| crystal | symmetry | system | method | mean atomic volume [Å^3/atom] | experimental value |
|---|---|---|---|---|---|
| LaCoPS | P4/nmm | - | DFT-PBEsol | 17.5 | - |
| rock-salt InN | Fm-3m | - | DFT-PBEsol | 12.6 | InN (P63mc): volume = 15.39 Å³/atom (diffraction) |
| GeSi2O6 | C2 | - | PET-OMAD-S (machine-learned potential) | 13.1 | - |
| Al3As2Sb | I-4m2 | - | DFT (LDA) | 24.3 | - |
| ordered Cd0.5Hg0.5S0.25Te0.75 | Pm | under biaxial strain of -1.2% in the (100) plane | PW91 | 33.6 | - |
| PtPb2 | P31m | - | SevenNet-0 (machine-learned potential) | 27.3 | - |
| red copper oxide | Pn-3m | - | DFT-r2SCAN | 12.9 | volume = 12.97 Å³/atom (diffraction) |
| Pb2AlNbO6 | P4/mmm | under biaxial strain of +1.5% in the (001) plane | PET-OMAD-S+D3(BJ) (machine-learned potential) | 12.1 | - |